crystal; symmetry; method; result; expt.
Tl2AgCuS2; P2/m; optB86b-vdW; theoretical least direct gap 0.79 eV; -
cinnabar mercury(II) telluride; P3_121; rVV10; volume 32.8 Å³ per atom; HgTe (F-43m): volume 33.70 Å³/atom (diffraction)